With PBEsol, we obtain for niobium monohydride [I4/mmm, no. 139] a volume of 9.8 Å3/atom.
Calculations on zirconium(IV) silicate [P2, no. 3] with SevenNet-0 (machine-learned potential) yield a volume of 16.5 Å3/atom. Measurements on ZrSiO4 (I41/amd) find a volume of 10.99 Å³/atom (diffraction).
Calculations on Nb2CO [P-6m2, no. 187] with SevenNet-0 (machine-learned potential) yield a volume of 11.4 Å3/atom.
With PBE, we obtain for ilmenite-type lithium metatantalate [R-3, no. 148] a volume of 11.6 Å3/atom. Experimentally, LiTaO3 (R3c) has a volume of 10.57 Å³/atom (293 K, diffraction).
With r²SCAN+D3(BJ), we obtain for skippenite (Bi2Se2Te) [R-3m, no. 166] a volume of 30.8 Å3/atom. In experiments on it, the volume is 29.43 Å³/atom (diffraction).
Calculations on Li2TaNbO6 [C2, no. 5] with MACE-MPA-0 (machine-learned potential) yield a volume of 12.6 Å3/atom.
Calculations on ScGe2SbS5 [P3m1, no. 156] with rev-vdW-DF2 yield a volume of 21.4 Å3/atom.
With PBE, we obtain for NaCl-type strontium monosulfide a volume of 27.9 Å3/atom. In experiments on it, the volume is 27.26 Å³/atom (diffraction).